We ran DFT (PBE) on InGaAl2N4 (Pm) (under +4.5% shear between [001] and [010]) and found that its mean nearest-neighbour (NN) spacing is 1.936 angstrom, its shortest center-to-vertex distance in the Al coordination polyhedron is 1.854 angstrom and its maximum first-shell Al–neighbour separation r_max is 1.975 angstrom. When YNbO4 (P21) is calculated with DFT (PBEsol), the conduction-band effective mass is 1.46 m_0. When Mg3Zn2O5 (R-3m) (-1% [1-100] uniaxial strain) is calculated with SevenNet-l3i5 (machine-learned potential), the average volume per atom is 10 Å3/atom. We ran HSE06 hybrid DFT on In6P5As (Pm) (biaxial ε∥ = +1%, (001) plane) and found that its computed band-gap energy is 1.2 eV. When NiCu2 (I4/mmm) (+1.6% biaxial strain in the (001) plane) is calculated with DFT (PBE), the mean Fermi velocity ⟨vF⟩ is 4.412 10⁵ m/s, the energy relative to the unstrained structure is 1.982 meV per atom and the average in-plane stress (tensile positive) is 1.595 GPa. When Zr2Al (I4/mcm) is calculated with DFT (PBE), the electronic density of states near the Fermi level (within about 0.2 eV) is 1.089 states/eV per atom. When RhCo2 (P-3m1) is calculated with WC, the computed band-gap energy is 0.0 eV. When Ti2Se3Te (P-3m1) (lattice parameters set to Hf2Se3Te values) is calculated with DFT (PBE), the computed band-gap energy is 0.0 eV. We ran SevenNet-l3i5+D3(BJ) (machine-learned potential) on GeCrTe3 (R-3) (biaxial ε∥ = -1%, (0001) plane) and found that its energy relative to the unstrained structure is 1.373 meV per atom and its average in-plane stress (tensile positive) is -0.830 GPa. When Sc4InN5 (I4/mmm) is calculated with PET-MAD-S 1.6+D3(BJ) (machine-learned potential), the average volume per atom is 11 Å3/atom. We ran DFT (PBEsol) on CaMg2Sb2 (P-3m1) and found that its average volume per atom is 28 Å3/atom. When it is measured, the volume is 28.51 Å³/atom (diffraction). We ran PET-MAD-S 1.6 (machine-learned potential) on Ga5N2As3 (Imm2) (at 3 GPa) and found that its average volume per atom is 17 Å3/atom. When BaSrP4O12 (P2/m) is calculated with MACE-MPA-0+D3(BJ) (machine-learned potential), the ΔHf is -2.5 eV atom⁻¹. When LaYGa2O6 (P4/mmm) (4 GPa) is calculated with DFT (PBEsol), the relative volume change is -1.917 %. We ran SevenNet-l3i5 (machine-learned potential) on HfZrO4 (P-4m2) (+1.6% [001] uniaxial strain) and found that its energy relative to the unstrained structure is 2.033 meV per atom and its uniaxial stress (tension positive) is 3.451 GPa. When LiCuS2 (Pnnm) (lattice parameters set to LiAgS2 values) is calculated with DFT (PBEsol), the mean nearest-neighbour (NN) spacing is 2.349 angstrom and the mean distance d_avg of the 4 nearest atoms from the Cu site is 2.260 angstrom. We ran DFT (PBEsol) on Ga5AlP6 (P3m1) and found that its ρ_calc is 3.854 g/cc, its mean nearest-neighbour (NN) spacing is 2.354 angstrom, its length of lattice vector a is 3.837 angstrom, its lattice constant c is 18.97 angstrom and its mean distance d_avg of the 4 nearest atoms from the P site is 2.357 angstrom. When TiV4Si3 (I4/mcm) (biaxial ε∥ = +2.4%, (001) plane) is calculated with MACE-MPA-0 (machine-learned potential), the energy relative to the unstrained structure is 17.96 meV per atom and the average in-plane stress (tensile positive) is 8.634 GPa. We ran DFT (PBE) on TlInSeTe (Ima2) (+2% (010) biaxial strain, out-of-plane dimension fixed) and found that its conduction-band effective mass is 0.45 m_0. We ran DFT (PBEsol) on WMoO6 (P4cc) (remark: doubtful) and found that its mh* (harmonic average over directions) is 1.816 m_0. We ran r2SCAN meta-GGA on PbCd5S2Se4 (Cm) (under uniaxial strain of +1.5% in the [010] direction, other dimensions fixed) and found that its computed band-gap energy is 1.1 eV. When TiNbCo4Al2 (P-4m2) is calculated with DFT (PBEsol) (remark: doubtful: it includes the strain energy of another functional's geometry), the ΔHf is -0.3 eV atom⁻¹. When Zr3Ni3Sb4 (I-43d) (5 GPa) is calculated with DFT (PBEsol), the computed smallest direct gap is 0.748 eV. We ran DFT (PBE) on MgCuZn4O6 (P3m1) (+3% biaxial strain in the (0001) plane, other dimensions held) and found that its energy relative to the unstrained structure is 18.48 meV per atom and its average in-plane stress (tensile positive) is 7.733 GPa.